Q: What does r²SCAN+U give for Li3Cr(PO4)2 (space group C2/m)?
A: The modulus of rigidity is 63 GPa and the Young's modulus E is 158 GPa.

Q: What does r²SCAN give for Al$_{16}$SiSb$_{15}$ (space group I$\bar{4}$3m)?
A: The modulus of rigidity is 27 GPa and the Young's modulus E is 70 GPa.

Q: What does r²SCAN give for ErScZr2Ru4 (space group P4/mmm)?
A: The modulus of rigidity is 78 GPa and the Young's modulus E is 203 GPa.

Task: estimate the r²SCAN+U result for Mn3NbO8 (space group P2).
Answer: modulus of rigidity 75 GPa and Young's modulus E 200 GPa

Q: What does r²SCAN+rVV10 give for HgGeSe$_{3}$ (space group P222$_{1}$)?
A: The modulus of rigidity is 14 GPa and the Young's modulus E is 36 GPa.

Task: estimate the r²SCAN result for Pa3Tc2CoSn3 (space group P-62m).
Answer: modulus of rigidity 49 GPa and Young's modulus E 133 GPa

Q: What does r²SCAN+U give for LiNiO$_{2}$ (space group P2$_{1}$/c)?
A: The modulus of rigidity is 97 GPa and the Young's modulus E is 235 GPa.

Q: What does r²SCAN give for Li13Cr3Mn2Si10HF10 (space group P4mm)?
A: The modulus of rigidity is 67 GPa and the Young's modulus E is 162 GPa.

Task: estimate the r²SCAN+rVV10 result for AgInSnSe$_{4}$ (space group I$\bar{4}$).
Answer: modulus of rigidity 13 GPa and Young's modulus E 34 GPa

Task: estimate the r²SCAN+rVV10 result for Sr$_{15}$LaBi$_{12}$Br$_{4}$ (space group Im$\bar{3}$m).
Answer: modulus of rigidity 12 GPa and Young's modulus E 31 GPa

Task: estimate the r²SCAN result for BaMg(TeO$_{3}$)$_{2}$ (space group R$\bar{3}$).
Answer: modulus of rigidity 24 GPa and Young's modulus E 63 GPa

Task: estimate the r²SCAN result for HfTa$_{2}$N$_{2}$ (space group R$\bar{3}$m).
Answer: modulus of rigidity 89 GPa and Young's modulus E 241 GPa

Task: estimate the r²SCAN result for ordered Cd$_{0.5}$Zn$_{0.5}$Sb$_{2}$ (space group P2$_{1}$2$_{1}$2$_{1}$).
Answer: modulus of rigidity 20 GPa and Young's modulus E 52 GPa

Q: What does r²SCAN give for ordered Hf$_{0.75}$Ti$_{0.25}$N (space group R$\bar{3}$m)?
A: The modulus of rigidity is 175 GPa and the Young's modulus E is 433 GPa.

Task: estimate the r²SCAN result for LiGe (space group Cmcm).
Answer: modulus of rigidity 20 GPa and Young's modulus E 50 GPa

Q: What does r²SCAN give for NaH (space group F$\bar{4}$3m)?
A: The modulus of rigidity is 7 GPa and the Young's modulus E is 18 GPa.

Q: What does r²SCAN give for HfO$_{2}$ (space group Pbca)?
A: The modulus of rigidity is 107 GPa and the Young's modulus E is 277 GPa.
As measured, HfO2 (P21/c) has a shear modulus of 109.2 GPa (powder, sonic resonance at room temperature). As measured, HfO2 (monoclinic, P21/c) has a Young's modulus of 240 GPa (298 K).

Task: estimate the r²SCAN+rVV10 result for Ba$_{9}$AgCd$_{4}$Sb$_{9}$ (space group Pmc2$_{1}$).
Answer: modulus of rigidity 21 GPa and Young's modulus E 53 GPa

Task: estimate the r²SCAN+rVV10 result for inverse perovskite Sr$_{3}$SbN.
Answer: modulus of rigidity 43 GPa and Young's modulus E 101 GPa

Q: What does r²SCAN give for GdAlWO$_{6}$ (space group Pna2$_{1}$)?
A: The modulus of rigidity is 108 GPa and the Young's modulus E is 272 GPa.

Task: estimate the r²SCAN result for TiWB$_{2}$ (space group Amm2).
Answer: modulus of rigidity 240 GPa and Young's modulus E 565 GPa

Task: estimate the r²SCAN result for Ni$_{4}$CuBe$_{8}$ (space group R$\bar{3}$m).
Answer: modulus of rigidity 76 GPa and Young's modulus E 199 GPa

Q: What does r²SCAN give for Al$_{2}$CS (space group I$\bar{4}$2d)?
A: The modulus of rigidity is 75 GPa and the Young's modulus E is 186 GPa.

Q: What does r²SCAN+U give for BaCu$_{2}$O$_{4}$ (space group I4$_{1}$/a)?
A: The modulus of rigidity is 31 GPa and the Young's modulus E is 85 GPa.